DD-PBE0 run on GePb2Si2C4Sn [P1] finished: theoretical Eg (direct) = 0.972 eV
hybrid DFT (HSE06) run on rhombohedral ZnZrF₆ (zinc hexafluorozirconate) [R3̄, #148], -1.6% uniaxial strain along [0001] finished: theoretical Eg (direct) = 8.755 eV
DFT (r2SCAN) run on monoclinic Li₂HgSnSeTe₃ [Cm, #8], +0.8% uniaxial strain along [010] finished: theoretical Eg (direct) = 0.799 eV
DD-r²SCANH run on scheelite scandium vanadate, -0.75% biaxial strain in the (001) plane finished: theoretical Eg (direct) = 4.407 eV; vs measured: unstrained ScVO4 (I41/amd): optical gap = 3.49 eV (77 K, lowest band of the luminescence excitation spectrum)
r²SCAN+D3(BJ)-ATM run on MgAg2SnS4 [P-42m], -3% biaxial strain in the (001) plane, other dimensions held finished: theoretical Eg (direct) = 1.053 eV
MVS run on ZnBiAsSe [R3m] finished: theoretical Eg (direct) = 0.941 eV
hybrid DFT (HSE06) run on ZnCdP4 [Pc], +1.5% shear strain between [010] and [001] finished: theoretical Eg (direct) = 2.478 eV
DFT-PBEsol run on Tl2PdHgCl6 [C2/m] finished: theoretical Eg (direct) = 1.526 eV